Crystal, Space group, Case, experimental value, Method, Remark, Result
Mg5La4Y, P4/mmm, -, -, r²SCAN+SOC, doubtful: it includes the strain energy of another functional's geometry, energy of formation -0.1 eV/atom
NaErO2, R-3m, -, "a = 3.384, c = 16.595 Å (diffraction)", GGA-PBEsol, -, lattice constant a 3.363 Å; lattice constant c 16.43 Å
Cd4ZnS4Te, Imm2, "neutral Cd self-interstitial, simulation box of 30 atoms", -, DFT-LDA, -, calculated gap between filled and empty levels 0.000 eV
Y2HfO5, C2/c, "substitutional Ta impurity at the Hf site, site fraction 1/4", -, r²SCAN+D3(BJ), -, substitution energy 3.2 eV
Sn3S4Se2, -, two-dimensional (2D) nanosheet, -, MS-PBEl, doubtful, ionization energy 6.4 eV
NbRu2NiAl2, Amm2, "(010) surface, 4.2 Å film", -, GGA-PBEsol, -, calculated band gap 0.0 eV
LaTi2Rh2, I4/mmm, "Lu substituting for La, 1 in 5", -, BEEF-vdW, -, density of states within about 0.4 eV of the Fermi level 0.933 states/eV per atom
PtF4, I41md, -, "PtF4 (Fdd2): volume 12.71 Å³/atom (293 K, diffraction)", BLYP, -, volume 13 Å³/atom